{"formula": "Al₆PAs₅", "sg": "Pm", "xc": "r2SCAN", "electron band mass [m0]": 0.31}
{"formula": "zinc blende HgSe", "sg": "F4̄3m", "case": "(110)-oriented surface, 8.9 Å thick film", "xc": "PBE+D3(BJ)", "IP [eV]": 5.36, "measured": "HgSe (F-43m): ionisation energy 5.8 eV (photoelectric threshold)"}
{"formula": "rock salt NaBr", "case": "Cl atom occupying a Br lattice site (ClBr), site fraction 1/16", "xc": "PBE", "length of lattice vector a [Å]": 6.011, "mean dopant–neighbour distance over the 6 closest atoms [Å]": 2.926, "lattice volume change on a per-atom basis [%]": -0.990}
{"formula": "MoTiTe₄", "sg": "P6̄m2", "case": "Sb atom occupying a Mo lattice site (SbMo), site fraction 1/4", "xc": "rev-vdW-DF2", "energy of substitution [eV]": 2.63}
{"formula": "NbLiO₂", "sg": "P6₃/mmc", "case": "(112̄0)-oriented surface, 7.2 Å thick film", "xc": "HSE06@PBE", "electron affinity χ [eV]": 2.25}
{"formula": "Ti2TaNbRu4", "sg": "P4/mmm", "case": "neutral B interstitial, 32-atom cell", "xc": "r2SCAN", "density of electronic states g(E) within roughly 0.4 eV on either side of the Fermi level [states/eV per atom]": 0.575}
{"formula": "Pt3NiSiGe3", "sg": "Pm", "xc": "PET-OMat-S (machine-learned potential)", "E_form [eV per atom]": -0.46}
{"formula": "Ga4As3P", "sg": "P-43m", "xc": "PBE", "shear modulus (VRH average) [GPa]": 43.14, "Young's modulus (Voigt–Reuss–Hill average) [GPa]": 105.9, "ΔE_mix vs. F4̄3m GaP and F4̄3m GaAs [meV per atom]": 6.843, "Hill-averaged Poisson ratio": 0.227, "theoretical Vickers hardness (Hv, empirical model) [GPa]": 6.515, "polycrystalline longitudinal elastic wave velocity vl [km/s]": 5.031}
{"formula": "HfTi₂CN₂", "sg": "Imm2", "case": "neutral missing N atom (VN) (site 2 of 2), 30 atoms per supercell", "xc": "LAK", "density of electronic states g(E) within roughly 0.4 eV on either side of the Fermi level [states/eV per atom]": 0.339}
{"formula": "HfZrSi2O8", "sg": "I-4m2", "case": "neutral Si vacancy (site 2 of 2), 36-atom cell, from the pure elements", "xc": "PET-OMat-S (machine-learned potential)", "E_f [eV]": 14.57}
{"formula": "VScZr₅Te₂", "sg": "Amm2", "xc": "r2SCAN", "mean bond length at the Sc site for 2-fold coordination [Å]": 2.684}
{"formula": "Heusler LiAg2Sn", "sg": "Fm-3m", "xc": "PBEsol", "E_form [eV per atom]": -0.26}
{"formula": "ZrO2", "sg": "P42/nmc", "case": "(101) surface, 11.8 Å film", "xc": "HSE06@PBE", "theoretical electronic band gap [eV]": 5.72, "measured": "bulk ZrO2 (tetragonal, P42/nmc): band gap 5.8 eV"}
{"formula": "Ti4C3N", "sg": "R-3m", "case": "(11-20) surface, 7.6 Å film", "xc": "PBEsol", "density of electronic states g(E) within roughly 0.2 eV on either side of the Fermi level [states/eV per atom]": 0.332}
{"formula": "In₃NPAs", "sg": "Cm", "case": "(010)-oriented surface, 8.1 Å thick film", "xc": "MACE-MPA-0+D3(BJ) (machine-learned potential)", "specific surface energy [J/m2]": 0.73}
{"formula": "Ta2O5", "sg": "Cmmm", "case": "(010) surface, 19.3 Å film", "xc": "PBEsol", "remark": "doubtful: it includes the strain energy of another functional's geometry", "specific surface energy [J/m2]": 0.71}
{"formula": "NiCo₃MoV", "sg": "C2", "xc": "revPBE", "remark": "doubtful", "V/N [A^3/atom]": 12.1}
{"formula": "AuAl", "sg": "P21/m", "case": "(010) surface, 7.0 Å film", "xc": "PBEsol", "density of electronic states g(E) within roughly 0.4 eV on either side of the Fermi level [states/eV per atom]": 0.330}
{"formula": "WS₂", "sg": "P6₃/mmc", "case": "nanosheet, 2-layer slab", "xc": "LDA", "IP [eV]": 5.50, "measured": "WS2 (R3m): ionisation energy 5.74 eV (film, 1 layer)"}
{"formula": "CuAgS", "sg": "Cmcm", "case": "Zn atom occupying a Cu lattice site (ZnCu), 25% Zn doping", "xc": "PW91", "theoretical HOMO-LUMO gap [eV]": 0.000}
{"formula": "CoMnTi₂", "sg": "Fm3̄m", "case": "neutral Ti antisite on the Mn site (TiMn), 32 atoms per supercell", "xc": "r2SCAN+rVV10", "density of electronic states g(E) within roughly 0.4 eV on either side of the Fermi level [states/eV per atom]": 0.555}
{"formula": "FeMn", "sg": "Pm3̄m", "case": "(110)-oriented surface, 7.8 Å thick film", "xc": "LDA", "remark": "doubtful", "net magnetic moment μ [μ_B/atom]": 0.40}
{"formula": "Li2ZnGe2O6", "sg": "P2", "xc": "PBE", "V/N [A^3/atom]": 14.6}
{"formula": "Mg₄Se₃Te", "sg": "Cm", "case": "neutral missing Mg atom (VMg) (site 2 of 4), 32 atoms per supercell, pure elements as reference", "xc": "MACE-MPA-0 (machine-learned potential)", "E_f [eV]": 2.97}